ordered Sn0.5Ge0.5S0.75Se1.25, 2D form by DFT-HSE06 → calculated widest DOS gap near the Fermi level E_F 1.119 eV, calculated energy separation between the highest filled and lowest empty states 1.119 eV
Ba3Cr2S6 (R-3c) by DFT-HSE06 (remark: not the ground state) → calculated widest DOS gap near the Fermi level E_F 1.997 eV, calculated energy separation between the highest filled and lowest empty states 1.997 eV, maximum atom-resolved spin moment 3.073 μB
Mg2VO3 (Immm, orthorhombic), point defect N_O (site 2 of 2), 1 in 18 by r²SCAN+rVV10 → calculated widest DOS gap near the Fermi level E_F 2.013 eV, calculated energy separation between the highest filled and lowest empty states 0.000 eV
Cs4KCuO2Se (P4/mmm, tetragonal) by r²SCANh → calculated widest DOS gap near the Fermi level E_F 1.854 eV, calculated energy separation between the highest filled and lowest empty states 1.854 eV
Sc2S3 (Fddd, orthorhombic), point defect Li_Sc (site 1 of 2), 1 in 16 by r²SCAN+rVV10 (remark: doubtful: the moment doesn't fit the electron count, so bands are partly filled on this k-mesh) → calculated widest DOS gap near the Fermi level E_F 1.298 eV, calculated energy separation between the highest filled and lowest empty states 0.000 eV [expt.: undoped Sc2S3 (Fddd): band gap 2.8 eV]
Cu2CdSnS4 (Pmn2_1, orthorhombic), point defect Bi_Cd, 1 in 4 by DFT-HSE06 (remark: doubtful) → calculated widest DOS gap near the Fermi level E_F 1.015 eV [expt.: undoped Cu2CdSnS4 (I-42m): optical gap 1.37 eV]
K4Ta3BiO12 (Im-3m, cubic), neutral point defect Ne_i, 40-atom cell by DFT-HSE06 → calculated widest DOS gap near the Fermi level E_F 2.246 eV, calculated energy separation between the highest filled and lowest empty states 2.246 eV
orthorhombic GdAlO3, point defect Cd_Al, 1 in 8 by r²SCAN0 → calculated widest DOS gap near the Fermi level E_F 5.715 eV, total magnetic moment per cell 57 μB, maximum atom-resolved spin moment 6.961 μB [expt.: undoped GdAlO3 (Pnma): optical gap 7.08 eV (host exciton energy)]